DFT results

| crystal | space group | case | method | theoretical Eg [eV] | measured |
|---|---|---|---|---|---|
| MgS5Zn4 | I-4, no. 82 | (100) facet, t_film = 12.8 Å | DFT-PBEsol | 1.63 | - |
| TaC (tantalum carbide) | - | (001)-oriented film, t ≈ 9 Å, outermost Ta atoms replaced with Ti | DFT-PBE | 0.00 | - |
| Cu | - | (111) film, about 10 Å thick, with Ir for the outermost Cu | DFT-PBE | 0.00 | - |
| Si3Sn | P-4m2, no. 115 | - | HSE03 | 0.55 | - |
| Al2CoNi | P4/mmm, no. 123 | (110) facet, t_film = 6.0 Å | DFT-PBE | 0.00 | - |
| N2OSiTi | Cc, no. 9 | (010) facet, t_film = 5.8 Å | HSEsol | 3.21 | - |
| MgTa2O6 | P42/mnm | (001) surface, 9.2 Å film | DFT-PBE | 2.66 | bulk MgTa2O6 (P42/mnm): band gap = 4.28 eV (absorption edge in optical transmission) |
| B1 lead selenide | - | - | DFT-r2SCAN | 0.66 | band gap = 0.28 eV (300 K) |